DFT results

Measurements on GaAlO3 (alloy, R-3c) find a band gap of 6.45 eV (film, XPS energy-loss onset).
Q: What does PBE give for a neutral Al vacancy in GaAlO3 (R-3) (40-atom cell)?
A: The calculated widest gap near the Fermi level is 3.777 eV and the calculated gap between filled and empty levels is 0.000 eV.

Q: What does PBE give for monoclinic Sc2InN3 (No. 12) (remark: doubtful: it includes the strain energy of another functional's geometry)?
A: The formation energy is -1.32 eV/atom.

Q: What does r2SCAN give for orthorhombic RuNiGeSi (010) (No. 31) (5.5 Å thick film)?
A: The mean distance to the nearest neighbour is 2.361 Å, the distance between the film's outermost nuclei is 4.678 Å and the shortest distance between two atoms is 2.350 Å.

Task: estimate the PBEsol result for a (100) slab of orthorhombic chromium tantalate (CrTaO4) (No. 31) (7.6 Å thick film).
Answer: mean distance to the nearest neighbour 1.845 Å, distance between the film's outermost nuclei 8.727 Å and shortest distance between two atoms 1.738 Å